First-principles data

Hf5BN4 in I4/m, at 1.5 GPa / DFT-PBEsol / mean atomic volume 11.8 Å3/atom
Cd3Hg3Se2Te3S in Cm / DFT-r2SCAN / mean atomic volume 31.5 Å3/atom
NbRu5Al4 in P4/mmm / DFT-r2SCAN / mean atomic volume 13.8 Å3/atom
wurtzite MgSe in P63mc, +2.25% uniaxial strain along [1-100] / DFT-PBEsol / mean atomic volume 26.3 Å3/atom
Rb2ZnO2 in Ibam / DFT-PBEsol / mean atomic volume 18.5 Å3/atom [experimental value: Rb2ZnO2 (P21/c): volume = 21.15 Å³/atom (diffraction)]
LiAgSe in Cmme / DFT-r2SCAN / mean atomic volume 21.6 Å3/atom
Sc2HfMn in P4/mmm / DFT-HSE06 (remark: doubtful) / mean atomic volume 22.5 Å3/atom
KNaMg2As2 in P4mm / DFT-r2SCAN / mean atomic volume 25.0 Å3/atom
Cu3Au-type Mg3In / SG4 / mean atomic volume 22.1 Å3/atom
Cu2CdGeS2Se2 in Fmm2, -1.2% (001) biaxial strain / DFT-HSE06 / mean atomic volume 21.5 Å3/atom
FeB-type TiSi in Pnma / PET-MAD-S 1.6 (machine-learned potential) / mean atomic volume 14.8 Å3/atom
Mn2CdZnO4 in I-42m / DFT-PBEsol (remark: not the ground state) / mean atomic volume 13.3 Å3/atom
Na4H2O2BrCl in Pm / vdW-DF-C09 / mean atomic volume 15.8 Å3/atom
V6Mo in R-3, -3% (0001) biaxial strain / DFT-PBEsol / mean atomic volume 13.1 Å3/atom
NaAlAsH in P63mc / DFT-HSE06 / mean atomic volume 18.7 Å3/atom
VSe2 in R3m, at 4 GPa / HSE06+D3(BJ) / mean atomic volume 17.6 Å3/atom